{"formula": "barium dioxide", "sg": "Pnnm", "xc": "DFT-r2SCAN", "highest zone-centre vibrational wavenumber excluding the longitudinal-optical (LO) shift [cm-1]": 939, "measured": "BaO2 (I4/mmm): highest zone-centre phonon = 843 cm⁻¹ (powder, Raman)"}
{"formula": "Ca2Ta2O7", "sg": "Imma", "xc": "DFT-HSE06", "cell volume per atom [Å³ per atom]": 13, "measured": "Ca2Ta2O7 (Fd-3m): volume = 12.67 Å³/atom (diffraction)"}